crystal & symmetry & case & theory & result \\
\hline
BaSi₂O₂N₂ & Pbcn, no. 60 & - & an estimate of Ce³⁺'s light (r²SCAN+U ΔSCF and a learned potential's force constants, scaled to measurement) & predicted energy of the 5d–4f luminescence of Ce³⁺ 3.11 eV \\
CsGaS₂-mC64 & - & (001) slab & DFT-r2SCAN & surface energy 0.21 J m⁻² \\
ordered Mg₀.₇Cd₀.₃O & P4/mmm, no. 123 & - & DFT-r2SCAN & magnetic moment 0.00 μB/atom \\
Li₃Cd₂₀VSe₂₄ & R3, no. 146 & interstitial Ag atom (Agᵢ) & r²SCAN+rVV10 & binding energy E_b of one inserted Ag atom 0.16 eV; relaxation volume of one Ag interstitial 5.8 Å^3; total magnetic moment of the cell with one extra Ag atom relative to the pristine cell 1 μB \\